Calculated properties

RuPtO₄ (Cmmm) | SevenNet-0 (machine-learned potential) (remark: without LO-TO splitting) | highest phonon wavenumber at q = 0 (without LO–TO splitting): 647 cm⁻¹
Au₃VTe₄ (P4̄3m), fixed Ag₃VTe₄ cell | GGA-PBEsol (remark: without LO-TO splitting) | highest phonon wavenumber at q = 0 (without LO–TO splitting): 243 cm⁻¹
C54 titanium digermanide (Fddd), -1% isotropic strain within the (100) plane | r²SCAN | average volume per atom: 15.6 Å³ per atom [experimental value: unstrained TiGe2 (Fddd): volume = 15.97 Å³/atom (diffraction)]
AgGaTe₂ (silver gallium ditelluride) (R3m), fixed AgInTe₂ cell | GGA-PBEsol | wavenumber of the lowest-lying optical phonon at the Brillouin zone centre (negative if imaginary): 36.73 cm⁻¹
MgAlGaSnAs4 (I-4) | PET-MAD-S 1.6 (machine-learned potential) | isotropic shear modulus μ (Hill approximation): 29.73 GPa | Young's modulus (Voigt–Reuss–Hill average): 76.33 GPa | highest Γ-point phonon frequency of the simulation cell: 332.2 cm⁻¹ | mixing enthalpy with respect to I4̄2m MgGa₂SnAs₄ and I4̄2m MgAl₂SnAs₄: 0.863 meV per atom | Voigt-Reuss-Hill Poisson ratio ν_VRH: 0.284 | longitudinal wave speed cL in a polycrystal: 4.710 km s⁻¹
La6Al2O (Fm-3m) | r²SCAN+rVV10 | theoretical band-gap energy: 0.00 eV
Ba₂LuFeO₆ (Fm3̄m) | GGA-PBEsol (remark: not the ground state) | electron effective mass m*: 0.68 mₑ
VMoPt4 (Pmmm) | optB86b-vdW | theoretical band-gap energy: 0.00 eV
InGa2AlAs4 (P3m1) | HSE | theoretical band-gap energy: 1.07 eV
YZnAsO (P4/nmm), on the lattice of YZnPO | HSE | theoretical band-gap energy: 1.88 eV [experimental value: unstrained YZnAsO (P4/nmm): band gap = 1.9 eV (optical)]
Y₆Pd₂Li₃Ag (I4mm) | GGA-PBEsol | longitudinal wave speed cL in a polycrystal: 4.004 km s⁻¹ | aggregate shear-wave velocity VS: 2.167 km s⁻¹ | ΘD (elastic): 253.5 K
PbGe₂Te₃ (Cm), +1% isotropic strain within the (001) plane | r²SCAN | wavenumber of the lowest-lying optical phonon at the Brillouin zone centre (negative if imaginary): 46.79 cm⁻¹
MgRhCu₂ (P4/mmm) | GGA-PBEsol | ΘD (elastic): 377.7 K
K₂Li₂Cd₂Se₃S (C2) | PET-MAD-S 1.6 (machine-learned potential) | isotropic shear modulus μ (Hill approximation): 7.45 GPa | Young's modulus (Voigt–Reuss–Hill average): 20.23 GPa | Voigt-Reuss-Hill Poisson ratio ν_VRH: 0.357 | longitudinal wave speed cL in a polycrystal: 2.953 km s⁻¹ | aggregate shear-wave velocity VS: 1.393 km s⁻¹ | ΘD (elastic): 158.9 K
Ca3GaO (Pm-3m), -1.6% biaxial strain in the (001) plane | MACE-MPA-0 (machine-learned potential) (remark: without LO-TO splitting) | highest phonon wavenumber at q = 0 (without LO–TO splitting): 293 cm⁻¹
Mg₄Se₃Te (Cm) | TASK | electron effective mass m*: 0.28 mₑ
RbGeSbI6 (P312) | r²SCAN | electron effective mass m*: 0.62 mₑ
Cd3ZnSTe3 (Amm2) | HISS | average volume per atom: 30.6 Å³ per atom
MgZn₂Cl₆ (C2/m) | rVV10 | isotropic shear modulus μ (Hill approximation): 12.49 GPa | Young's modulus (Voigt–Reuss–Hill average): 32.49 GPa | Voigt-Reuss-Hill Poisson ratio ν_VRH: 0.301
In₄Al₂PSb₅ (P3m1) | PET-OMat-S (machine-learned potential) | average volume per atom: 32.6 Å³ per atom
BaNa₂Y (P4/mmm), fixed BaCa₂Y cell | HSE03 | theoretical band-gap energy: 0.00 eV
Sc₂In₃Ga₃N₈ (P3m1) | DSH | theoretical direct band gap: 1.847 eV
Y₂Ga₂AlAs₅ (R3m) | GGA-PBEsol | theoretical direct band gap: 0.599 eV
Ca₂SnSe₂S (Imm2), +2.25% isotropic strain within the (001) plane | MACE-MPA-0 (machine-learned potential) | E(ε) − E(0): 7.129 meV per atom | mean in-plane stress σ∥ (positive = tensile): 1.882 GPa
BeCuGaSe₃ (Cm) | DFT-LDA | theoretical band-gap energy: 0.49 eV
Rh₂IrSb (I4/mmm) | HISS | theoretical band-gap energy: 0.00 eV
Na₂BaSrAs₂ (P4̄m2) | N12 | wavenumber of the lowest-lying optical phonon at the Brillouin zone centre (negative if imaginary): 54.01 cm⁻¹
NbPt3 (Pm-3m) | r²SCAN | a: 3.974 Å | theoretical density: 17.95 g/cm³ | average distance from each atom to its closest neighbor: 2.810 Å | smallest first-neighbour distance of niobium: 2.810 Å | maximum distance from Nb to its first-shell neighbors: 2.810 Å
B3 zinc monoxide, -0.8% strain applied along the [110] axis | r²SCAN | theoretical band-gap energy: 1.12 eV [experimental value: unstrained ZnO (zinc blende, F-43m): band gap = 3.27 eV]
8H-carborundum, +0.5% isotropic strain within the (0001) plane | GGA-PBEsol (remark: without LO-TO splitting) | highest phonon wavenumber at q = 0 (without LO–TO splitting): 935 cm⁻¹ [experimental value: unstrained SiC (3-layer polytype, F-43m): highest zone-centre phonon = 795 cm⁻¹ (Raman)]
Mo₃WO₁₂ (P1), -3% isotropic strain within the (001) plane | HSE | average volume per atom: 13.3 Å³ per atom
W₄Rh (I4/m) | rev-vdW-DF2 | heat of formation: 0.14 eV per atom